At the PBE level, AgCo (R-3m) (on the lattice of RhCo) shows a calculated VBM–CBM gap of 0.00 eV.
According to PBEsol, C₃GeSi₄ (Cm, No. 8) (-3% uniaxial strain parallel to [100]) has a calculated VBM–CBM gap of 0.00 eV.
At the r2SCAN level, Pb2HfRuO6 (P4/mmm) shows a calculated VBM–CBM gap of 0.00 eV.
According to GW (G₀W₀@PBE), SnSi3C4 (P3m1) (+1.5% biaxial strain in the (0001) plane) has a calculated VBM–CBM gap of 1.90 eV.
At the GW (G₀W₀@PBE) level, ordered Si₀.₅Ge₀.₅ (P-6m2, No. 187) shows a calculated VBM–CBM gap of 0.74 eV. Experiment gives Si0.5Ge0.5 (alloy, amorphous) an optical gap of 1.45 eV (film, hydrogenated a-Si,Ge:H, about 50 at.% Ge, glow discharge, Tauc plot).
According to GW (G₀W₀@PBE), α-quartz germanium(IV) oxide has a calculated VBM–CBM gap of 5.71 eV. Experimentally, GeO2 (P3221) has a band gap of 6.6 eV (hexagonal, quartz type).
At the PBEsol level, a nanosheet of ordered VS₀.₅Se₁.₅ (using the W₂SSe₃ cell parameters) shows a calculated VBM–CBM gap of 0.00 eV.
At the GW (G₀W₀@PBE) level, ordered In₀.₅Al₀.₅P (P-4m2, No. 115) shows a calculated VBM–CBM gap of 2.25 eV. Experimentally, In0.5Al0.5P (zincblende random alloy, F-43m) has a smallest direct gap of 2.6 eV (film, low-temperature optical absorption).
At the PBE level, IrLu₂Ni (Fm-3m, No. 225) (using the Dy₂IrNi cell parameters) shows a calculated VBM–CBM gap of 0.00 eV.
At the PBEsol level, B₃Co₄ (C2/c, No. 15) (+1.5% uniaxial strain parallel to [010]) shows a calculated VBM–CBM gap of 0.00 eV.
According to PBEsol, Ge₂PdPt₃Si₂ (Pm, No. 6) (-0.8% uniaxial strain parallel to [100]) has a calculated VBM–CBM gap of 0.00 eV.
At the r2SCAN level, ScTaO₄ (scandium orthotantalate) (Cmmm, No. 65) shows a calculated VBM–CBM gap of 3.05 eV.
According to HSE06@PBE, AlIn₂P₃ (P3m1, No. 156) ((11-20)-plane biaxial strain: -1%) has a calculated VBM–CBM gap of 1.82 eV.
At the PBE level, CaPt₅ (P6/mmm, No. 191) (using the BaPt₅ cell parameters) shows a calculated VBM–CBM gap of 0.00 eV.
According to AM05, MnNaP (P4/nmm, No. 129) has a calculated VBM–CBM gap of 0.00 eV.
According to PBE, 15R-zinc monosulfide ((0001)-plane biaxial strain: -3%) has a calculated VBM–CBM gap of 2.06 eV. Measurements on unstrained ZnS (phase not stated) find a band gap of 3.67 eV.